Calculations on Co₂Mn₃O₈ (space group P6₃mc, #186) with DFT (PBEsol) (remark: not the ground state) yield a stiffness matrix element C44 of 78.36 GPa, an ω_max(Γ) of the simulation cell of 678.7 cm-1, a max. atomic spin moment ms of 2.308 μ_B, a ν_VRH of 0.315, a polycrystalline longitudinal sound velocity of 7.539 km s⁻¹ and a transverse acoustic velocity vT in polycrystalline form of 3.920 km s⁻¹. Calculations on TiVGe (space group Ima2) with MS0 (remark: doubtful: it includes the strain energy of another functional's geometry) yield a formation energy of -0.43 eV atom⁻¹. With PBEsol+U, we obtain for Gd3Pd2Rh4In3 (space group Imm2) a net spin moment of 1.80 μB/atom. Calculations on W₂IrPt (space group Cmmm, #65) with DFT (PBEsol) yield a B0 of 346 GPa. With PET-OMat-S (machine-learned potential), we obtain for Ca₂Rh₃Pd (space group R-3m, #166) a stiffness matrix element C44 of 53.92 GPa, a ν_VRH of 0.298, a polycrystalline longitudinal sound velocity of 5.016 km s⁻¹, a transverse acoustic velocity vT in polycrystalline form of 2.691 km s⁻¹ and an elastic Debye temperature θD of 339.8 K. With AM05, we obtain for Sr₂MgSb₂ (space group Cmc2₁, #36) a transverse acoustic velocity vT in polycrystalline form of 2.117 km s⁻¹ and an elastic Debye temperature θD of 216.7 K. Calculations on CaCdZn2S4 (space group Amm2) with r2SCAN+D3(BJ)-ATM yield a calculated smallest direct gap of 2.219 eV. Calculations on SrMn2P2 (space group P-3m1) with DFT (r2SCAN) (remark: doubtful: it relaxed to a cell whose proportions differ from the given one's by over 8%; without LO-TO splitting) yield a top zone-centre optical mode of 274 cm-1. With BEEF-vdW, we obtain for Ru₃Ni₂Al₅ (space group P2/m, #10) an electronic DOS in a window of about ±0.2 eV centered on the Fermi energy of 0.249 states/eV per atom. Experiment gives Si (Fd-3m) a volume of 20.02 Å³/atom (300 K, diffraction). Calculations on bct Si (space group I4/mmm, #139) with DFT (PBEsol) yield a volume of 21.2 Å3/atom. With DFT (LDA), we obtain for Al₂CO (space group R-3m, #166) ((11-20) plane strained biaxially by +3%) a calculated bandgap of 0.29 eV. With DFT (PBEsol), we obtain for CaSnTe₂ (space group P4/mmm, #123) a frequency of the lowest Γ-point optical mode (negative values denote imaginary frequencies) of 25.35 cm-1.